Simulation summary

Compound & Space group & experimental value & Method & Result \\
\hline
Ba$_2$Mg$_4$AlGe$_3$ & P$\bar{4}$m2, No. 115 & - & DFT (r2SCAN) & mean atomic volume 25.1 Å^3/atom \\
Y$_2$CuS$_4$ & P2$_1$/c, No. 14 & - & DFT (r2SCAN) & elastic constant C$_{46}$ 4.5 GPa \\
Fe$_2$AsTe$_3$ & Pm, No. 6 & - & DFT (r2SCAN) & N(E$_F$) 0.18 per eV per atom \\
Sc5PdIn4 & P4/mmm & - & DFT (r2SCAN) & absorptive part of the interband relative permittivity at 3 eV 12; absorptive part of the interband relative permittivity at 5 eV 11 \\
C3H6IN3S2 & C2/c & - & r²SCAN+rVV10 shifted to the HSE06 gap & photon energy at which the direct absorption coefficient reaches 1 μm⁻¹ 3.53 eV; calculated offset of the absorption onset above the band gap 0.08 eV; photon energy at which the direct absorption coefficient reaches 10 μm⁻¹ 3.76 eV; absorption coefficient at 589 nm from direct transitions 0.00 per μm; ideal solar conversion efficiency of a 0.5 micron thick PV cell without phonon-assisted absorption 1.2 % \\
ZnNiTiO(PO$_4$)$_2$ & Pnma, No. 62 & - & r²SCAN+U & mean atomic volume 11.7 Å^3/atom \\
Ba2LaPtO6 & Fm-3m & - & DFT (r2SCAN) & CIELAB lightness 41; color coordinate a* -3; b* value -4; C* (CIELAB color) 5 \\
K$_6$Br$_5$F & C2/m, No. 12 & - & r²SCAN+rVV10 & hole mass along the a-axis 3.0 m0; hole eff. mass (b direction) 3.4 m0; hole effective mass perpendicular to the ab plane 6.9 m0 \\
La4YGa5 & P4/mmm & - & DFT (r2SCAN) & CIELAB lightness 83; color coordinate a* -1; b* value 0.00; C* (CIELAB color) 1 \\
ErRh2Ge2 & I4/mmm & - & DFT (r2SCAN) & average Bader volume of Er 15.9 Å^3; average Bader volume of Rh 18.4 Å^3; average Bader volume of Ge 16.5 Å^3 \\
K$_2$Tl$_3$InBr$_6$ & C2/m, No. 12 & - & r²SCAN+rVV10 & electron band mass 0.42 m0 \\
Sr$_6$ON$_2$F$_3$ & C2/m, No. 12 & - & DFT (r2SCAN) & N quadrupolar coupling constant C$_Q$ (absolute value) 0.339 MHz; N NQR frequency ν$_{NQR}$ (highest line) 0.317 MHz \\
RbHgSb & P6$_3$/mmc, No. 194 & - & r²SCAN+rVV10 & volume-normalized absorption cross section of a small nanosphere in water (400–700 nm) 8.4 μm²/μm³; volume-normalized absorption cross section of a small nanosphere in water (700–1350 nm) 3.2 μm²/μm³ \\
Y4Se7S & P1 & - & DFT (r2SCAN) & elastic constant C$_{44}$ 32.1 GPa; elastic constant C$_{55}$ 36.1 GPa; elastic constant C$_{66}$ 65.2 GPa; elastic constant C$_{14}$ 2.1 GPa; elastic constant C$_{15}$ 0.6 GPa; elastic constant C$_{16}$ -1.1 GPa \\
In2BiTe & Cmcm & - & r²SCAN+rVV10 & CIELAB lightness 81; color coordinate a* -3; b* value 3; C* (CIELAB color) 5 \\
FeB-type YCu & Pnma & YCu (Pm-3m): Poisson's ratio = 0.3 (from measured elastic constants), bulk modulus = 70.1 GPa (single crystal, from measured single-crystal elastic constants) & DFT (r2SCAN) & rigidity modulus 24.8 GPa; elastic modulus (E) 66.8 GPa; Poisson ratio 0.35; mass density 5.89 g/cm³; bulk modulus B 71.9 GPa; universal elastic anisotropy index 0.34 \\